Computed values

RhSn (No. 198), +1% [110] uniaxial strain, lateral dimensions fixed; DFT-LDA; E(ε) − E(0): 1.229 meV per atom; longitudinal stress in uniaxial tension (+) or compression (−): 2.556 GPa
ordered Sn0.25Ge0.25Si0.5O2 (No. 6), biaxial ε∥ = -2%, (010) plane; rigid-ion Morse (force field); E(ε) − E(0): 11.72 meV per atom; avg. in-plane stress (+ = tension): -10.23 GPa
rutile TaO2 (P42/mnm), +0.75% shear strain between [001] and [100]; DFT (PBE); average DOS within approximately ±0.2 eV of the Fermi level: 0.403 states/eV per atom; E(ε) − E(0): 0.226 meV per atom; shear stress: 0.812 GPa
SrAu5 (No. 191), +1.5% [0001] uniaxial strain, lateral dimensions fixed; DFT (PBE); wavenumber of the lowest-lying optical phonon at the Brillouin zone centre (negative if imaginary): 35.57 cm-1
gamma-tellurium(IV) oxide, biaxial ε∥ = +1%, (100) plane; DFT (PBE); maximum first-shell O–neighbour separation r_max: 2.106 Å; perpendicular strain ε⊥ along the (100) normal: -0.142 %
CaCr4S8 (No. 166), ferromagnetic order; DFT (PBEsol) (remark: doubtful); average DOS within approximately ±0.4 eV of the Fermi level: 0.548 states/eV per atom; spin polarization around the Fermi energy: 94.27 %
Pb4S2SeTe (P3m1); DFT (PBEsol); electron effective mass m*: 0.23 m₀
Cd3HgZn2S6 (No. 8), uniaxially strained by +2.4% along [100]; RPBE; hole eff. mass (directional harmonic avg.): 0.396 m₀
ordered Hf0.5Zr0.25Ti0.25O2 (No. 10), +1.5% [001] uniaxial strain, lateral dimensions fixed; hybrid DFT (HSE06); calculated VBM–CBM gap: 3.85 eV
ordered In0.5Ga0.5S0.125Se0.875 (No. 6), uniaxially strained by -2.4% along [010]; r²SCAN+D3(BJ); electron effective mass m*: 0.16 m₀
L10 CoPt (No. 123); WC; average DOS within approximately ±0.2 eV of the Fermi level: 1.092 states/eV per atom; mean Fermi velocity ⟨vF⟩: 3.911 10⁵ m/s; spin polarization around the Fermi energy: -60.79 %; largest atomic spin magnetic moment: 1.843 Bohr magnetons [observed: ordered moment 1.7 μB (for Co, on a powder)]
ordered Cd0.2Zn0.8S (No. 160); Stillinger-Weber (force field) (remark: without LO-TO splitting); highest-frequency Γ mode without LO–TO splitting: 463 cm-1
antiperovskite Fe3GaC; DFT (PBE); magnetic moment per atom: 0.64 μB/atom
CuRh2Se4 (Fd-3m), +1% biaxial strain in the (110) plane, other dimensions held; DFT (PBEsol); E(ε) − E(0): 2.510 meV per atom; avg. in-plane stress (+ = tension): 2.115 GPa
Ca3Ag3AsP2 (No. 190); PET-OMat-S (machine-learned potential); B0: 64 GPa
Ag2PbO2 (silver plumbite) (No. 15), +3% (001) biaxial strain, out-of-plane dimension fixed; DFT (PBE); electron effective mass m*: 0.73 m₀
ScGaAl2O6 (Pm); DFT (PBEsol); ΔHf: -2.88 eV atom⁻¹
3R-MoSSe; PBE+D3(BJ); C33: 60.81 GPa; C44: 25.15 GPa; Poisson's ratio (Hill): 0.202
Ga3V3N8 (Pm); DFT (PBE) (remark: doubtful: it includes the strain energy of another functional's geometry); ΔHf: -0.45 eV atom⁻¹
TaNbN2 (Cm); DFT (r2SCAN); ΔHf: -0.90 eV atom⁻¹
HfO2 (I41/amd), on the lattice of TiO2; DFT (PBEsol); total (electronic + ionic) dielectric constant: 15.1 [observed: HfO2 (phase not stated): static permittivity 25 (gate dielectric)]
Ta7W (No. 229), biaxial ε∥ = +3%, (001) plane; MACE-MPA-0 (machine-learned potential); average volume per atom: 18.3 Å³ per atom
LiMnPO4 (lithium manganese(II) phosphate) (No. 112); revPBE; magnetic moment per atom: 0.71 μB/atom
ZrPtGe (No. 216); GW (G₀W₀@PBE); calculated direct band gap: 2.433 eV